{"compound": "H on O's site in a stack of amorphous Al2O3 between W(110) electrodes with 6.2 more O per nm²", "system": "1.5 Å from the electrode's outer plane at interface 1, at a site bonded to 1 Al + 3 W, 8.8×10¹³ per cm²", "method": "GGA-PBEsol", "remark": "one site in one model; the defect moves or rebonds away from this site; another form of the defect shifts it differently; only its sign was checked against measurements", "shift of the metal/oxide barrier for electrons (positive toward higher effective work function) [eV]": 0.18}
{"compound": "gaseous GeMeBr2", "system": "name: dibromo(methyl)germanium", "method": "binary-encounter-Bethe (BEB) theory on Hartree-Fock orbitals with an ωB97M-V threshold", "remark": "not checked against measurements", "maximum of the total ionization cross section σ_ion(E) for electron collisions [Å²]": 14.0, "position of the maximum in the electron ionisation cross-section [eV]": 62}
{"compound": "3C-SiC", "space_group": "F-43m", "system": "Hf on Si's site, neutral", "method": "HSE06 (partly with r2SCAN force constants) + T-matrix and Boltzmann transport", "remark": "the same calculation in r2SCAN missed its lab check; rough, as it's largely extrapolated to long waves; from a small supercell, whose images affect the defect strongly", "lattice thermal conductivity (LTC) with 1 × 10^21 defects/cm^3 at T = 300 K [W m-1 K-1]": 47.8}
{"compound": "decomposition of adsorbed CH3OH to adsorbed CH3 and adsorbed OH on Ir(111) with 13.6 preadsorbed F atoms per nm²", "system": "periodic surface cell of 1.03 square nanometres", "method": "rev-vdW-DF2", "remark": "this method missed its lab check on clean surfaces' barriers; only an estimate, as no saddle converged", "forward barrier Ea,fwd, referenced to the adsorbed reactant [eV]": 1.31, "Ea,rev (from separately adsorbed products) [eV]": 0.76, "coverage-induced shift of the transition-state energy from its clean-surface value, both relative to the gas phase [eV]": -2.11}
{"compound": "amorphous InGaZnO4", "system": "Zn atom (bonded to 4 O; 3.21 Å from the defect) at an O vacancy holding one H (charge -1; as H on metal; the missing O was bonded to 3 In and 1 Zn; nearest metals Zn at 1.5 Å, Zn at 1.7 Å, Zn at 1.8 Å, Zn at 2.4 Å and Zn at 3.2 Å)", "method": "HSE06 on r2SCAN geometries", "remark": "such values missed their lab check; a learned potential made the glass; metals trap two of the electrons, and in HSE06 such forms are almost never as stable as charge +1; includes a lasting rearrangement of the glass", "⁶⁷Zn NQCC (C_Q) [MHz]": 21.2}
{"compound": "gas-phase dissociation Ru(CO)3(thf)⁺ → Ru(CO)2(thf)⁺ + CO", "system": "thf: tetrahydrofuran", "method": "ωB97M-V//ωB97X-D3(BJ)", "remark": "not checked against measurements; far from the other functionals", "ΔE of dissociation at 0 K [eV]": 1.38}
{"compound": "Al1 N1", "space_group": "F-43m, #216", "system": "1/2[1-10](110) slip", "method": "r²SCAN", "length of the slip vector, b [Å]": 3.090}
{"compound": "ZnCl2 on the (111) surface of rhodium precovered with 11.9 zinc atoms per nm²", "system": "periodic surface cell of 1.01 square nanometres", "method": "rev-vdW-DF2", "remark": "the surface itself rearranges; an adsorbed state may be short-lived", "shortest Zn–Rh bond length between adsorbate and surface [Å]": 2.57, "shortest Cl–Zn bond length between adsorbate and surface [Å]": 2.25, "longest Zn–Cl bond in the adsorbed species [Å]": 2.52}
{"compound": "Ga1 N1", "space_group": "P63mc, #186", "system": "ordered alloy formed by replacing 1 out of every 6 Ga atoms with Al, wurtzite, charge-neutral Ga5AlN6 supercell, space group P31m, (10-10)[-12-10] shear, other stress components relaxed", "method": "r²SCAN", "E_strain at shear strain γ = 21% [meV/atom]": 162.5, "E_strain at shear strain γ = 24.5% [meV/atom]": 212.4, "E_strain at shear strain γ = 28% [meV/atom]": 264.0, "E_strain at shear strain γ = 31.5% [meV/atom]": 315.3}
{"compound": "h-BN", "system": "nearest-neighbor H_i–H_i pair, experimental lattice parameters, q = +1, S = 1/2, approximately Cs symmetry", "method": "PBEsol on HSE06 geometries", "remark": "this charge is never the stable one", "sum of B atomic spin populations [electrons]": 0.14, "sum of H atomic spin populations [electrons]": 0.31, "sum of N atomic spin populations [electrons]": 0.55}
{"compound": "gas-phase reaction GeMe2(NMe2)2 → GeMe2(NMe2) + NMe2", "method": "ωB97M-V//PBE0-D3(BJ)", "remark": "not checked against measurements", "bond dissociation enthalpy at 298 K [kJ/mol]": 305.8, "Gibbs free energy change of the reaction at 298 K and 1 bar [kJ/mol]": 246, "Gibbs free energy change of the reaction at 500 K and 1 bar [kJ/mol]": 205, "Gibbs free energy change of the reaction at 700 K and 1 bar [kJ/mol]": 165}
{"compound": "model SiOCH: methylated a-SiO2, 2.8 Si-CH3 nm⁻², 1.4 OH nm⁻²", "system": "CF3C2H4SH adsorbed, 1.45 nm² periodic slab model", "method": "transition-state theory on optB88-vdW//r2SCAN+rVV10", "remark": "not checked against measurements; one patch of a glass that a learned potential made; the slab may have a lower form", "Arrhenius activation energy of molecular desorption at 250 °C [eV]": 0.79, "base-10 logarithm of the rate constant for desorption of the intact molecule in s⁻¹ at 150 °C": 7.9, "base-10 logarithm of the rate constant for desorption of the intact molecule in s⁻¹ at 250 °C": 9.7, "base-10 logarithm of the rate constant for desorption of the intact molecule in s⁻¹ at 350 °C": 10.9, "base-10 logarithm of the rate constant for desorption of the intact molecule in s⁻¹ at 450 °C": 11.8}
{"compound": "fragmentation of an isolated FeF2(CO)3 molecule into FeF2(CO)2⁻ and CO upon electron attachment", "method": "r2SCAN-D4//ωB97X-D3(BJ)", "remark": "not checked against measurements; a ground state's spin is unsure", "Eth (thermochemical, 0 K) [eV]": -2.30}
{"compound": "Cl⁻ formation from gas-phase ICl by electron attachment with loss of atomic I", "method": "PBE0-D3(BJ)//ωB97X-D3(BJ)", "remark": "not checked against measurements", "Eth (thermochemical, 0 K) [eV]": -1.39}
{"compound": "non-crystalline Si3N4 with 4.3 surface NH2 and 4.3 surface NH per square nanometer", "system": "bis(tert-butylimido)bis(dimethylamido)molybdenum adsorbed, 2.33 nm² periodic slab model", "method": "transition-state theory on ωB97M-V//r2SCAN+rVV10", "remark": "not checked against measurements; one patch of a glass that a learned potential made; the slab has a lower form", "Arrhenius activation energy of molecular desorption at 250 °C [eV]": 1.10, "base-10 logarithm of the rate constant for desorption of the intact molecule in s⁻¹ at 150 °C": 5.8, "base-10 logarithm of the rate constant for desorption of the intact molecule in s⁻¹ at 250 °C": 8.4, "base-10 logarithm of the rate constant for desorption of the intact molecule in s⁻¹ at 350 °C": 10.0, "base-10 logarithm of the rate constant for desorption of the intact molecule in s⁻¹ at 450 °C": 11.2}
{"compound": "the reaction O3* → O2* + O* on Ru(0001) precovered with 9.8 O per nm²", "system": "1.02 nm² cell", "method": "harmonic transition-state theory on r2SCAN+rVV10//rev-vdW-DF2", "remark": "the same calculation in rev-vdW-DF2 missed its lab check on clean surfaces' barriers; no saddle was found on the path", "log10(k_rev/s⁻¹) at 300 °C, per site at unit coverages": -6.6, "log10(reaction probability per collision from the gas) at 300 °C, site blocking by the layer ignored": 0.0}
{"compound": "body-centered tetragonal In", "experiment": "electron–phonon coupling constant 0.805 (inversion of superconducting tunnelling spectra)", "method": "r²SCAN", "remark": "not checked against measurements", "electron-phonon coupling constant λ": 1.16, "transport electron-phonon coupling constant λtr along a": 0.950, "transport EPC constant λtr (c axis)": 1.09, "logarithmic mean phonon energy, ω_log [meV]": 4.92}
{"compound": "gas-phase dissociation AlCl(NHtBu)⁺ (rearranged) → AlCl + NHtBu⁺ (rearranged)", "method": "ωB97M-V//ωB97X-D3(BJ)", "remark": "not checked against measurements", "ΔE of dissociation at 0 K [eV]": 0.53}
{"compound": "Pt2 Si1", "space_group": "I4/mmm, #139", "system": "exchange of a host Si atom with a neighboring Si vacancy, hop length 4.08 Å, hop vector (-0.5, 0.5, -0.5) in units of the lattice vectors a, b, c", "method": "LAK + a wind-force scattering model", "remark": "the same calculation in r2SCAN missed its lab check; the calculated sign isn't robust; its sign is often wrong in transition metals; the jump passes through an intermediate minimum", "electromigration wind-force coefficient K, Z*_wind × ρ, with j parallel to the jump vector (negative = force in the direction of electron flow) [μΩ cm]": 3}
{"compound": "rutile-type TiO2", "system": "I-4 structure, constrained to the MoO2 lattice in the (001) film plane", "method": "r2SCAN+rVV10", "remark": "not checked against measurements", "O character of the VBM": 0.94, "Ti character of the VBM": 0.06, "Ti contribution to the conduction band minimum": 0.94, "O contribution to the conduction band minimum": 0.06}
{"compound": "adlayer of CHC on the Al termination of Al3Ta(110)", "system": "periodic surface cell of 1.4 square nanometres", "method": "rev-vdW-DF2", "remark": "not checked against measurements", "E_form per adsorbate (mean, 0.7 nm⁻², reference states CH4(g), H2(g)) [eV]": 3.26}
{"compound": "gaseous SiMe(SH)⁺", "system": "doublet, cation of: methyl(sulfanyl)silicon", "method": "ωB97X-D3(BJ)", "zero-point vibrational energy (ZPVE) [eV]": 1.259, "lowest harmonic vibrational frequency [cm-1]": 40, "highest vibrational frequency in the harmonic approximation [cm-1]": 3174}
{"compound": "gaseous Sc(OH)2", "system": "name: dihydroxoscandium", "method": "binary-encounter-Bethe (BEB) theory on Hartree-Fock orbitals with an ωB97M-V threshold", "remark": "not checked against measurements; Hartree-Fock's electronic state may differ from DFT's", "total EI cross section (50 eV) [Å²]": 7.18, "total EI cross section (70 eV) [Å²]": 7.58, "total EI cross section (100 eV) [Å²]": 7.48, "total EI cross section (200 eV) [Å²]": 6.15, "total EI cross section (500 eV) [Å²]": 3.75, "total EI cross section (1000 eV) [Å²]": 2.32}
{"compound": "interstitial H in amorphous In-Ga-Zn oxide (In:Ga:Zn = 1:1:4)", "method": "HISS", "remark": "a learned potential made the glass; not checked against measurements; some of its traps are shallow in r2SCAN, and may ionise in a larger cell", "standard deviation over samples of the +1/-1 transition level, between each charge's most stable site [eV]": 0.35}